First-principles data

When TiMoB4 (space group P6/mmm) is calculated with r2SCAN, the heat of formation is -0.7 eV per atom.
When RbSn₂Cl₅ (space group I4/mcm, no. 140) is calculated with r2SCAN+rVV10, the heat of formation is -1.5 eV per atom.
When La₃MgO (space group Pm3̄m, no. 221) is calculated with PBEsol, at 300 K with vibrations, the vibrationally corrected PBEsol equilibrium volume at room temperature is 25.97 Å³/atom.
We ran r2SCAN+rVV10 on NpCl₄ (space group I4₁/amd, no. 141) and found that its average volume per atom is 26 Å³/atom. In experiments on it, the volume is 25.38 Å³/atom (diffraction).